First-principles data

Formula & Symmetry & Case & Theory & Remark & Theoretical band gap [eV] & lab value \\
\hline
rhombohedral ScBi2FeO6 & R3 & - & GGA-PBEsol & not the ground state & 0.9 & - \\
tetragonal Sr2CuO4 & I4/mmm & +1.5% uniaxial strain along [001] & LDA & - & 0.0 & - \\
monoclinic TiMnS4 & P2_1/c & - & SCAN & - & 0.0 & - \\
hexagonal TaVC2 & P-6m2 & on the lattice of TaNbC2 & RPBE & - & 0.0 & - \\
Ir2TlSn2 & P-3m1 & - & TPSS & - & 0.0 & - \\
orthorhombic SnGeN2 & Ima2 & - & PBE0@PBE & - & 1.9 & - \\
hexagonal sodium phosphide & - & - & GGA-PBEsol & - & 0.4 & - \\
triclinic H2ZnSO5 & P-1 & - & mBJ & - & 7.2 & - \\
tetragonal Sr2TiSnO6 & P4/mmm & - & PBE0 & - & 4.1 & - \\
tetragonal NaLaPI & P4/mmm & - & GW (G0W0 from PBE) & - & 0.4 & - \\
rutile hafnium oxide & - & - & GGA-PBE & - & 4.0 & HfO2 (phase not stated): band gap 6.0 eV (gate oxide) \\
wurtzite cadmium telluride & P6_3mc & - & HSE & - & 1.6 & CdTe (P63mc): band gap 1.47 eV (film, UV-Vis absorption) \\
orthorhombic NaCu2Br3 & Cmcm & - & HSEsol & - & 2.9 & - \\
tetragonal CdSnSSe & P4/mmm & at 4 GPa & LDA & - & 0.0 & - \\
monoclinic HfSnSi2O8 & Pm & +2% biaxial strain in the (001) plane & HSE06@PBE & - & 4.2 & - \\
SbInSe2Te & - & sheet & HSE06@PBE & - & 0.7 & - \\
tetragonal SrAgSeBr & P4/nmm & - & HSE06@PBE & - & 1.5 & - \\
WAs2O7 & P21/c & +0.8% biaxial strain in the (010) plane & HSE06@PBE & - & 4.1 & - \\
MgBiVO5 & P21/c & +0.8% biaxial strain in the (001) plane & LDA & - & 3.0 & - \\
Sn2Ge3SiN8 & C2/m & - & GGA-PBEsol & - & 0.9 & - \\
orthorhombic CdMnTe2 & Cmmm & - & r²SCAN & - & 0.0 & CdMnTe2 (alloy, F-43m): band gap 2.2 eV (293 K, optical absorption edge) \\
monoclinic HgCd3S4 & Cm & - & HSE06@PBE & - & 1.5 & - \\
orthorhombic Ca3SiO & Imma & +2% biaxial strain in the (001) plane, other dimensions held & GGA-PBEsol & doubtful: the gap is so narrow that the bands may be crossed or inverted & 0.1 & unstrained Ca3SiO (Imma): band gap 0.87 eV (powder, diffuse reflectance) \\
monoclinic MgGeTe3 & Pm & +2.4% biaxial strain in the (001) plane, other dimensions held & PBE0 & - & 1.4 & - \\
w-aluminum nitride & - & +2% uniaxial strain along [11-20] & GW (G0W0 from PBE) & - & 5.6 & unstrained AlN (2H, P63mc): band gap 6.2 eV (300 K) \\
CaFe2As2 & I4/mmm & on the lattice of BaFe2As2 & SCAN & - & 0.0 & - \\
rhombohedral In2PAs & R-3m & - & PBE+SOC & - & 0.0 & - \\
trigonal HfWMo2N4 & P3m1 & at 10 GPa & r²SCAN & - & 0.0 & - \\
simple cubic tin & - & started as Pm-3m & optB88-vdW & - & 0.0 & Sn (α): band gap 0.0 eV (300 K, direct) \\
monoclinic W3NbSi8 & C2/m & - & GGA-PBE & - & 0.0 & - \\
Ta2O5 & I4/mmm & at 2.5 GPa & HSE06@PBE & - & 3.5 & Ta2O5 (phase not stated) at ambient pressure: band gap 3.85 eV (crystalline) \\
hexagonal lithium bismuthide & P6_3/mmc & - & PBE0 & - & 1.5 & Li3Bi (Fm-3m): band gap 0.7 eV (thermal gap) \\